Simulation summary

According to vdW-DF, trigonal ordered SnZn0.5Cd0.5Te2 (P3m1) (under biaxial strain of +1% in the (0001) plane) has a calculated energy band gap of 0.29 eV.
At the M08-SO level, monoclinic C3H9ClSi (P21/m) (sheared by +1.8% between the [001] and [010] axes) shows a calculated energy band gap of 9.11 eV.
At the optPBE-vdW level, tetragonal O4Te3U4 (I4/mmm) (+3% axial strain in the [001] direction) (remark: doubtful) shows a calculated energy band gap of 0.00 eV.
According to WC, monoclinic AgBa2Ga2O6 (C2/m) has a calculated energy band gap of 0.00 eV.
At the TM level, trigonal Ca2O3Y (P-3m1) shows a calculated energy band gap of 0.00 eV.
At the DFT (PBEsol) level, rhombohedral BiCuIn2 (R3m) (pressure: 6 GPa) shows a calculated energy band gap of 0.00 eV.
At the HSE06 hybrid DFT level, MgTa2O6 (P42/mnm) (+3% uniaxial strain along [110], other dimensions held) shows a calculated energy band gap of 4.36 eV. As measured, MgTa2O6 (P42/mnm) has an optical gap of 4.28 eV (at an unstated temperature, from the absorption edge in transmission, on a single crystal).
According to HSE06 hybrid DFT, A15 IrTi3 (Pm-3n) (+2.25% axial strain in the [110] direction) has a calculated energy band gap of 0.00 eV. In experiments on unstrained IrTi3 (Pm-3n), the band gap is 0 eV (a metal, no gap).
According to vdW-DF-C09, NbTiMoS6 (P3m1) (-2% biaxial strain in the (0001) plane) has a calculated energy band gap of 0.00 eV.
According to RS-DDH, triclinic CH3N3O2S (P-1) has a calculated energy band gap of 7.62 eV.
At the HSEsol level, tetragonal Ag2AuPdSn2 (P4/nmm) (using the Cu2PdAuSn2 cell parameters) shows a calculated energy band gap of 0.00 eV.
According to HSE06 hybrid DFT, orthorhombic Ag2CdSiTe4 (Aem2) has a calculated energy band gap of 0.00 eV.
According to HSE06 hybrid DFT, monoclinic CdLi4N2 (C2/m) (under biaxial strain of -1.2% in the (0001) plane) has a calculated energy band gap of 1.38 eV.
At the r2SCAN meta-GGA level, monoclinic AsCu3S3Se (Cm) shows a calculated energy band gap of 0.00 eV.
According to HSE06 hybrid DFT, monoclinic Fe2Mn (C2/m) (+3% axial strain in the [010] direction) has a calculated energy band gap of 0.00 eV.
According to HSE06 hybrid DFT, CdClI (C2/m) has a calculated energy band gap of 3.40 eV.
According to DD-PBE0, orthorhombic ordered Ga0.2Al0.8N (Imm2) has a calculated energy band gap of 4.78 eV.
At the DD-r2SCANH level, triclinic C17H10N5O8Te4 (P-1) (remark: doubtful: the k-mesh, or the interpolation on it, may be too coarse) shows a calculated energy band gap of 1.39 eV.
According to HSE06 hybrid DFT, Sc2In2Al3N7 (Cm) has a calculated energy band gap of 3.04 eV.
At the HSE06 hybrid DFT level, rhombohedral Ga2STe2 (R-3m) shows a calculated energy band gap of 0.00 eV.
At the PBEsol+SOC level, Cr2Os (Fd-3m) shows a calculated energy band gap of 0.00 eV.
At the HSE06 hybrid DFT level, orthorhombic ordered IrRh2Al1.5Ga1.5 (Pmmm) ([100] axis strained by +2.4%, remaining dimensions unchanged) shows a calculated energy band gap of 0.00 eV.
At the GAM level, orthorhombic ordered Ba0.5Ca0.5Cu2O3 (Pmm2) shows a calculated energy band gap of 0.00 eV.
According to r2SCAN meta-GGA, monoclinic BeCdHgSe3 (Cm) has a calculated energy band gap of 0.96 eV.